{"formula": "Zn4HfGeO8", "sg": "C2/m", "xc": "DFT-HSE06", "atomic volume [Å³/atom]": 11.2}
{"formula": "Al8 C2 O1 S7", "sg": "No. 8", "case": "biaxially strained by -1.5% in the (010) plane", "xc": "DFT-HSE06", "atomic volume [Å³/atom]": 18.2}
{"formula": "C1 O1 Se1", "sg": "No. 160", "case": "biaxially strained by +1.5% in the (10-10) plane", "xc": "DFT (LDA)", "atomic volume [Å³/atom]": 20.2}
{"formula": "Al4 B1 Ga1 P6", "sg": "No. 8", "case": "uniaxial strain ε = +3% along [010]", "xc": "GFN1-xTB (tight binding)", "atomic volume [Å³/atom]": 20.2}
{"formula": "W2Ru", "sg": "Cmcm", "xc": "DFT-HSE06", "atomic volume [Å³/atom]": 15.1}
{"formula": "Bi1 In2 Se1", "sg": "No. 166", "xc": "DFT (LDA)", "atomic volume [Å³/atom]": 26.1}
{"formula": "Cu1 S1", "sg": "No. 160", "experiment": "Cu1 S1 (P63/mmc): volume = 17.01 Å³/atom (diffraction)", "xc": "DFT-PBEsol", "atomic volume [Å³/atom]": 16.9}
{"formula": "Ca3 La1 Se4", "sg": "No. 65", "case": "uniaxial strain ε = -1.5% along [010]", "xc": "PET-OMAD-S (machine-learned potential)", "atomic volume [Å³/atom]": 25.5}
{"formula": "Ag1 Au3 Ge1", "sg": "No. 15", "xc": "DFT-HSE06", "atomic volume [Å³/atom]": 17.7}
{"formula": "Al3 Ru1", "sg": "No. 194", "xc": "TM", "atomic volume [Å³/atom]": 15.1}
{"formula": "CdCl2-type CoCl2", "sg": "No. 166", "experiment": "volume = 21.09 Å³/atom (diffraction)", "xc": "rev-vdW-DF2", "atomic volume [Å³/atom]": 19.9}
{"formula": "Ag2 Cl6 Sn1", "sg": "No. 148", "case": "biaxially strained by -3% in the (0001) plane", "xc": "PET-OMAD-S+D3(BJ) (machine-learned potential)", "atomic volume [Å³/atom]": 21.7}
{"formula": "Ni3 Ru1 Si2", "sg": "No. 187", "xc": "DFT-r2SCAN", "atomic volume [Å³/atom]": 11.5}
{"formula": "Ru2 S6 Sr1", "sg": "No. 162", "xc": "SOGGA11", "atomic volume [Å³/atom]": 18.6}
{"formula": "In5AlP4Sb2", "sg": "P3m1", "xc": "DFT-HSE06", "atomic volume [Å³/atom]": 27.7}
{"formula": "Mo5 Nb2", "sg": "No. 12", "xc": "HISS", "atomic volume [Å³/atom]": 15.9}
{"formula": "Cs2 F6 Fe1", "sg": "No. 164", "case": "magnetic ordering: ferromagnetic", "xc": "DFT-PBEsol", "atomic volume [Å³/atom]": 17.9}
{"formula": "Ge2 Pb1 Si1", "sg": "No. 25", "xc": "DFT-PBEsol", "atomic volume [Å³/atom]": 26.1}
{"formula": "Co1 In2 Ni2 Pd1", "sg": "No. 65", "xc": "PET-OMat-S (machine-learned potential)", "atomic volume [Å³/atom]": 17.5}
{"formula": "Cd1 Ni2 Y1", "sg": "No. 194", "xc": "DFT-PBEsol", "atomic volume [Å³/atom]": 16.9}
{"formula": "C1 Ge6 Si5", "sg": "No. 6", "case": "at 6 GPa", "xc": "DFT-PBEsol", "atomic volume [Å³/atom]": 18.4}
{"formula": "β-MnB", "case": "uniaxial strain ε = -0.75% along [010]", "experiment": "unstrained MnB (Pnma): volume = 8.59 Å³/atom (300 K, diffraction)", "xc": "DFT-PBEsol", "atomic volume [Å³/atom]": 8.1}
{"formula": "Al4 As4 Ga3 N3", "sg": "No. 44", "xc": "DFT-r2SCAN", "atomic volume [Å³/atom]": 16.9}
{"formula": "In11 Ti5", "sg": "No. 99", "xc": "DFT-PBEsol", "atomic volume [Å³/atom]": 20.0}